Formula & Space group & Method & Remark & Result & measured \\
\hline
NaRaNiGe & Cmcm & r²SCAN & - & spectral bandwidth of optical hyperbolicity 0.00 eV; chroma in the L*a*b* color space 15; perceptual lightness L* 75; red–green coordinate a* 0.00; b* 15; smallest eigenvalue of the plasma frequency tensor 1.74 eV & - \\
RbCuTeO3 & P21/m & r²SCAN & - & V/N 19 Å³ per atom & - \\
SnCa3S4 & Pm-3m, no. 221 & HSE & - & V/N 24 Å³ per atom & - \\
RbTaO4H2 & P31m, no. 157 & r²SCAN & - & V/N 12 Å³ per atom & - \\
Bi2I5Cl & P1, no. 1 & HSE & - & theoretical band gap E_g 3.1 eV & - \\
cubic perovskite CsHgF3 & Pm-3m & r2SCAN+rVV10 & - & highest value of the Brillouin figure n⁷p²/(ρv) 29.2 10⁻⁹ m² s/kg; dn_avg/dP 2.32 10⁻³ per GPa; largest stress-optical coefficient 8.2 per TPa; maximum acousto-optic figure of merit M_2 for longitudinal waves 1.78 10⁻¹⁵ s³/kg & - \\
SnNa2Se3 & P2_1/c, no. 14 & r2SCAN+rVV10 & - & E_f -0.9 eV per atom & - \\
CdCa2As2 & Cmc2_1, no. 36 & HSE & - & theoretical band gap E_g 1.6 eV & band gap 1.0 eV (UV/vis absorption) \\
Y3HgInCl12 & Cm & r2SCAN+rVV10 with independent particles and HSE06's gap & - & independent-particle electronic dielectric constant 3.36; theoretical maximum solar cell efficiency for a film 500 nm thick 7.3 %; α(589 nm) 0.31 per μm & - \\
NbO5P & C2/c, no. 15 & r²SCAN & - & net spin moment 0.0 μ_B/atom & - \\
Tl12PdLa4 & Im-3m, no. 229 & r²SCAN & - & direction-averaged CLTE at 300 K (full QHA with r2SCAN) 23.5 10⁻⁶/K; fraction of the positive thermal expansion cancelled by negative-Grüneisen phonons at 300 K (r2SCAN) 0.0 % & - \\
SmLu & Fd-3m & r²SCAN & 4f levels left out & theoretical band gap E_g 0.0 eV & - \\
SnCa2GeTe4 & Cmc2_1, no. 36 & r²SCAN & - & V/N 32 Å³ per atom & - \\
YNaI3 & P6_322, no. 182 & r2SCAN+rVV10 & - & net spin moment 0.0 μ_B/atom & - \\
HfSeS & P3m1, no. 156 & r²SCAN & - & E_f -1.7 eV per atom & - \\
Zr3Mo3SiP2 & P-62m & r²SCAN & - & V/N 16 Å³ per atom & - \\
BaK4P2Se & I4/mcm, no. 140 & r2SCAN+rVV10 & - & electron effective mass 0.55 m_0 & - \\
BiTeAt & P-3m1, no. 164 & rev-vdW-DF2 & - & E_f -0.3 eV per atom & - \\
TlGeI2Cl & Cm, no. 8 & r2SCAN, of the electrons alone, at long wavelengths & - & n_max − n_min 0.873; index of refraction (n) 2.804 & - \\
SmOI & P4/nmm, no. 129 & r2SCAN+rVV10 & - & E_f -3.0 eV per atom & - \\
HgLi2B2 & P6_3/mmc, no. 194 & r2SCAN+rVV10 & - & density 6.21 g/cm3; energy relative to competing phases 92 meV atom⁻¹; cohesive energy E_c 3.53 eV per atom; density of states at the Fermi energy 0.20 per eV per atom & - \\
Ta7Cs8SbF48 & R3, no. 146 & r²SCAN & - & high-frequency relative permittivity 2.05; lowest zone-center optical phonon frequency 14 1/cm; ω_max(Γ) with LO–TO splitting 688 1/cm & - \\
Cr2Li7O6F3 & P-1, no. 2 & r2SCAN+U & - & E_f -2.5 eV per atom & - \\
ReOsB4 & P-6m2 & GGA-PBE & - & E_f -0.3 eV per atom & - \\
Bi2SrO4 & C2/m, no. 12 & GGA-PBEsol & - & V/N 18 Å³ per atom & - \\
Re2OsRb2O12 & I4_1/a, no. 88 & r²SCAN & - & ε_s 4 & - \\
LiLaF4 & I41/a & Boltzmann equation in r2SCAN & - & off-diagonal fraction κ_OD/κ_L at 300 K (BTE, r2SCAN) 11 %; Tr(κ_L)/3 (r2SCAN, T = 300 K) 3.21 W/(m·K); r2SCAN Boltzmann-transport lattice thermal conductivity anisotropy (highest/lowest direction) at 300 K 1.32; lowest directional κ_L at 300 K (r2SCAN, phonon BTE) 2.90 W/(m·K) & - \\
BeGeN2 & P-4m2 & r²SCAN & - & m_h* along the heaviest direction 0.93 m_0; energy separation to the next band at the valence band maximum 0.11 eV; smallest vertical gap to the next band up among states near the conduction band edge 0.13 eV; minimum splitting between the top two valence bands near the VBM 0.06 eV & - \\
LiSi2P5 & C2/m, no. 12 & r2SCAN+rVV10, from the elastic constants & - & longitudinal sound velocity v_l (polycrystalline average) 5.01 km s⁻¹; polycrystalline transverse sound velocity 3.08 km s⁻¹; Debye characteristic temperature from elastic data 314 K & - \\
MnSrBr6 & R-3, no. 148 & r2SCAN+U+rVV10 & - & V/N 30 Å³ per atom & - \\
SnGa2Ru & P4_2/mnm, no. 136 & PBEsol, harmonic & - & softest optical mode frequency at q = 0 in GGA-PBEsol (negative if unstable) -22 1/cm; highest zone-centre vibrational frequency in PBEsol neglecting LO–TO splitting 299 1/cm; lowest phonon frequency at cell-doubling q-points (PBEsol, negative if imaginary) -18 1/cm; most negative phonon frequency (PBEsol, 0 if no imaginary modes) -22 1/cm; highest phonon frequency calculated with PBEsol 300 1/cm & - \\
HgPbCsF3 & P4mm, no. 99 & HSE06 with spin-orbit coupling & - & HSE06+SOC band gap 1.73 eV; HSE06 spin-splitting energy ΔE at the VBM 0.000 meV; Rashba spin-orbit coupling parameter at the top of the valence band in HSE06 0.00 eV Å; CB-edge spin splitting Δ_c from HSE06 2 meV; HSE06 Rashba coefficient α_R at the CBM 0.19 eV Å; valley splitting Δ_v of the valence band edge at the HSE06 level 0.000 meV & - \\